Calculated properties

1. Se (selenium) [C2/m], under an applied pressure of 3 GPa: r²SCAN (remark: doubtful: the k-mesh, or the interpolation on it, may be too coarse) DOS near E_F (about ±0.2 eV) 0.089 states/eV per atom
2. Cr2S3 (dichromium trisulfide) [R-3], uniaxial strain ε = +1.6% along [0001]: LDA net magnetization 0.00 μB per atom
3. HgInGaSe4 [Aem2], under an applied pressure of 2 GPa: MACE-MPA-0 (machine-learned potential) volume 27.2 Å^3/atom
4. hexagonal FeGe [P6/mmm], +2.4% shear strain between [0001] and [1-100]: PBEsol average nearest-neighbor distance ⟨d_NN⟩ 2.424 Å, distance from iron to the closest atom in its first coordination shell 2.414 Å, maximum first-shell bond length around iron 2.469 Å
5. β-quartz GeO2 [P6222]: PBEsol theoretical smallest direct gap 3.274 eV [lab value: GeO2 (rutile, P42/mnm): band gap 4.68 eV (10 K, optical absorption)]
6. W3MoS2Se6 [Pm], uniaxial strain ε = +3% along [010]: PBE+D3(BJ) a-axis length 5.584 Å, unit-cell edge length b 3.342 Å, c-axis length 12.57 Å, density ρ 8.394 g/cm^3, average nearest-neighbor distance ⟨d_NN⟩ 2.466 Å, distance from molybdenum to the closest atom in its first coordination shell 2.402 Å
7. MoS2 (molybdenum(IV) sulfide), ultrathin sheet: r²SCAN ionization potential (IP) 6.15 eV
8. MoSeTe, ultrathin sheet: HSE06 (remark: doubtful: the step to a band edge, which was taken from another method's bands, may not hold here) theoretical bandgap energy 0.38 eV
9. open-framework silicon (Si24) [Cmcm], -0.75% biaxial strain parallel to (001): PBE theoretical smallest direct gap 0.575 eV [lab value: unstrained Si (Cmcm): smallest direct gap 1.39 eV (powder, optical absorption edge)]
10. ZrPtS4, ultrathin sheet, uniaxially strained in-plane by -2%, normal to a shortest lattice vector: LDA electron affinity χ 5.40 eV
11. MnFeNi6 [P4/mmm]: BLYP net magnetization 1.20 μB per atom
12. BaS (barium sulphide) [Fm-3m], lattice parameters set to PbS values: PBEsol average nearest-neighbor distance ⟨d_NN⟩ 2.951 Å, mean distance d_avg of the 6 nearest atoms from the Ba site 2.951 Å
13. RbLiBa2Cl6 [P4/mmm], at 3 GPa: SevenNet-0 (machine-learned potential) volume 37.2 Å^3/atom
14. Ge3Si13 [Cm], -0.8% biaxial strain in the (001) plane: GFN1-xTB (tight binding) electron effective mass m* 0.35 mₑ
15. BiSbSeTe2 [Cm], +3% biaxial strain parallel to (001): PBE+D3(BJ) ΔE vs. the undeformed cell 9.070 meV per atom, direction-averaged in-plane stress σ_ip (positive for tension) 1.538 GPa
16. ScGa2AlO6 [R3], R3 site ordering, fraction of unlike pairs = 50%: PBE energy difference ΔE with respect to the R3 arrangement having 46% dissimilar-atom pairs -0.293 meV per atom